DFT results

Compound & Symmetry & System & Theory & Remark & Result & lab value \\
\hline
(101)-oriented β-Cu2HgI4 surface & - & 16.2 Å film & LDA & - & calculated band gap 1.09 eV & Cu2HgI4 (I-42m): band gap 1.96 eV (film, optical measurement) \\
Al2TaNbO8 & Pnc2, No. 30 & neutral Ta vacancy, 48-atom cell, from the pure elements & r²SCAN+D3(BJ) & doubtful: it includes the strain energy of another functional's geometry & E_form 18.50 eV & - \\
GaAl2P2As & Imm2, No. 44 & neutral As-on-P antisite, 30-atom cell, from the pure elements & PBEsol & - & E_form 0.28 eV & - \\
(100)-oriented Cu2NiSn surface & Pmmn, No. 59 & 8.6 Å film & PW91 & - & mean density of states in a window of roughly ±0.2 eV centred on E_F 0.492 states/eV per atom & - \\